tetragonal TiSrO3 (I4/mcm), uniaxially strained by +2% along [001], zero transverse strain by rigid-ion Morse (force field) (remark: doubtful) -> energy difference ΔE with respect to the unstrained lattice 3.583 meV per atom, uniaxial stress (tension positive) 4.597 GPa
monoclinic W2ZnCdO8 (P2), uniaxially strained by +3% along [010], zero transverse strain by DFT-LDA -> effective mass of electrons 1.64 m₀
CdI2-type SnSe2, (0001) in-plane biaxial strain of +1% by PBEsol+D3(BJ) -> V/N 24.1 Å³/atom; vs experiment: unstrained SnSe2 (P-3m1): volume 25.73 Å³/atom (diffraction)
Sb2SSeTe, isolated sheet, both in-plane lattice constants changed by +3% by PBE+D3(BJ) (remark: without LO-TO splitting) -> highest Γ-point phonon frequency 225 cm⁻¹
tetragonal BiNa (P4/mmm) by GGA-PBE -> bulk modulus K 29 GPa
tetragonal NbTaLi2O6 (P4/m) by HSE06@PBE -> calculated direct band gap 4.269 eV
trigonal ordered ZrS1.5Se0.5 (P3m1) by PBE+D3(BJ) -> C33 48.82 GPa, C44 13.58 GPa, hole conductivity effective mass (directional harmonic mean) 0.295 m₀
hexagonal close-packed Al by GGA-PBEsol -> V/N 16.3 Å³/atom; vs experiment: Al (Fm-3m): volume 16.60 Å³/atom (diffraction)
defect chalcopyrite Ga2CdSe4 by PET-OMAD-S (machine-learned potential) -> ΔEf -0.59 eV/atom
orthorhombic ordered Sn0.75Ge0.25O2 (Pmmm), -1.5% biaxial strain in (001), no Poisson relaxation by GGA-PBEsol -> hole conductivity effective mass (directional harmonic mean) 1.502 m₀, half-trace of the in-plane stress tensor (compression negative) -9.435 GPa
tetragonal NbAlSr2O6 (P4/mmm) by GGA-PBEsol -> ΔEf -3.06 eV/atom
monoclinic Au6AgRbS4 (Cm), +2% strain applied along the [010] axis by PET-OMat-S (machine-learned potential) -> energy difference ΔE with respect to the unstrained lattice -1.384 meV per atom, uniaxial stress (tension positive) 2.951 GPa
GaNbC2 (P63mc), +3% biaxial strain in the (11-20) plane by GGA-PBEsol -> cell parameter a 3.511 angstrom, lattice constant c 10.59 angstrom, density 5.641 g/cm³, avg. NN distance rNN 2.032 angstrom, minimum first-shell distance around Ga 2.075 angstrom, distance from Ga to its farthest first-shell neighbor 2.160 angstrom
MnP-type WP (Pnma), +2.25% biaxial strain in (001), no Poisson relaxation by AM05 -> D(E) averaged from about 0.2 eV below to about 0.2 eV above EF 0.459 states/eV per atom
BiSbSe2Te (R3m), -1.5% biaxial strain in the (0001) plane by r2SCAN+D3(BJ) -> V/N 29.3 Å³/atom
cubic In2NiS4 (Fd-3m) by GGA-PBEsol (remark: not the ground state) -> ΔEf -0.45 eV/atom
orthorhombic Al2GaAs2Sb (Imm2) by HSE06@PBE -> calculated direct band gap 1.764 eV
rhombohedral NbLiO3 (R3c), external pressure of 6 GPa by GGA-PBEsol (remark: doubtful) -> hole conductivity effective mass (directional harmonic mean) 1.703 m₀
K2NiF4-type TiSr2O4, uniaxially strained by +2% along [100], zero transverse strain by rigid-ion Morse (force field) -> energy difference ΔE with respect to the unstrained lattice 3.036 meV per atom, uniaxial stress (tension positive) 3.391 GPa
NaSrTa2O6 (Cmmm), +1% biaxial strain in the (001) plane by LAK -> D(E) averaged from about 0.2 eV below to about 0.2 eV above EF 0.184 states/eV per atom, energy difference ΔE with respect to the unstrained lattice 1.789 meV per atom, half-trace of the in-plane stress tensor (compression negative) 2.701 GPa
hexagonal TiSe (P63/mmc), (0001) in-plane biaxial strain of -2.4% by GGA-PBEsol -> minimum optical phonon frequency ω_min at the Γ point (imaginary modes negative) 178.5 cm⁻¹
rhombohedral Co4FeCrGe2 (R-3m), (0001) in-plane biaxial strain of -2% by GGA-PBEsol -> cell parameter a 3.926 angstrom, lattice constant c 19.86 angstrom, density 9.186 g/cm³, avg. NN distance rNN 2.397 angstrom, minimum first-shell distance around Ge 2.387 angstrom, distance from Ge to its farthest first-shell neighbor 2.832 angstrom
trigonal Ga3N2P (P3m1) by MS2 -> D(E) averaged from about 0.4 eV below to about 0.4 eV above EF 0.043 states/eV per atom
orthorhombic Nb3HfSi4 (Pmmm), external pressure of 16 GPa by GGA-PBE -> D(E) averaged from about 0.2 eV below to about 0.2 eV above EF 0.468 states/eV per atom